With r²SCAN, we obtain for K2TaF7 (Pnma) a calculated band gap of 6.41 eV.
With r²SCAN, we obtain for TaO(PO4) (Cc) a calculated band gap of 4.21 eV.
With HSE, we obtain for TiTeS (C2/m) a calculated band gap of 0.00 eV.
Calculations on Y3Co2Sn7 (Cmmm) with r²SCAN yield a calculated band gap of 0.00 eV.
With HSE, we obtain for C7H5N (Pc) a calculated band gap of 4.45 eV.
With HSE, we obtain for K3CeU3S8 (R-3m) a calculated band gap of 0.13 eV.
Calculations on LiAl2(OH)6Cl (P63/mcm) with HSE yield a calculated band gap of 6.68 eV.
Calculations on MgMnO3 (Pnma) with HSE yield a calculated band gap of 2.52 eV.
With r²SCAN, we obtain for RbHg2ScF8 (P-1) a calculated band gap of 3.05 eV.
With HSE, we obtain for CaCuP2O7 (P-1) a calculated band gap of 4.19 eV.
Experimentally, ZnIn2Se4 (defect chalcopyrite, I-4) has a band gap of 1.82 eV (298 K). With HSE, we obtain for ZnIn2Se4 (R3m) a calculated band gap of 0.73 eV.
With r2SCAN+rVV10, we obtain for Cs8As2Te (Immm) a calculated band gap of 0.60 eV.
Calculations on Ca2Pd4GaAs3 (P-4m2) with r²SCAN yield a calculated band gap of 0.00 eV.
With HSE, we obtain for Sr3ScP3 (P21/c) a calculated band gap of 2.35 eV.
Calculations on alpha-LiUO2(PO4) with HSE yield a calculated band gap of 4.33 eV.
With HSE, we obtain for KCoVSe3 (P21/m) a calculated band gap of 1.02 eV.
Calculations on Ca2CoH5 (I4mm) with HSE yield a calculated band gap of 1.24 eV.
With HSE, we obtain for KNdTe4 (P4/nbm) (remark: 4f levels left out) a calculated band gap of 0.77 eV.
With HSE, we obtain for YbBe2H6 (P-1) a calculated band gap of 1.81 eV.
With r2SCAN+rVV10, we obtain for C14H18N2S6 (P-1) a calculated band gap of 1.00 eV.
Calculations on Sr6Ag2O (P21/c) with HSE yield a calculated band gap of 0.00 eV.
Calculations on ilmenite-type ZnSiO3 (R-3) with GW (G₀W₀@r2SCAN) yield a calculated band gap of 6.90 eV.
As measured, As2Te3 (C2/m) has a band gap of 1.0 eV (monoclinic, 0 K). With HSE, we obtain for alpha-As2Te3 (C2/m) a calculated band gap of 0.76 eV.
Calculations on Na2VCl5 (C2/m) with HSE yield a calculated band gap of 2.98 eV.
Calculations on Y5AlS4 (I4/m) with HSE yield a calculated band gap of 0.00 eV.
Calculations on Am5CmN6 (C2/m) with HSE yield a calculated band gap of 0.00 eV.
Measurements on SiP2 (Pnma) find an optical gap of 2.06 eV (5.5 K, A-exciton photoluminescence). Calculations on orthorhombic SiP2 (Pnma) with HSE yield a calculated band gap of 2.01 eV.
With r²SCAN, we obtain for Sc2AgGa (Fm-3m) a calculated band gap of 0.00 eV.
With HSE, we obtain for KBe4P3 (P4/mmm) a calculated band gap of 1.32 eV.
As measured, LaZn3P3 (P63/mmc) has a band gap of 0.4 eV (hexagonal ScAl3C3-type, powder, UV-Vis diffuse reflectance). Calculations on LaZn3P3 (P63/mmc) with HSE yield a calculated band gap of 0.64 eV.
With HSE, we obtain for RbBaUS4 (I4mm) a calculated band gap of 2.14 eV.
Calculations on Ba3Ti4Nb4O21 (C2/c) with r²SCAN yield a calculated band gap of 2.53 eV.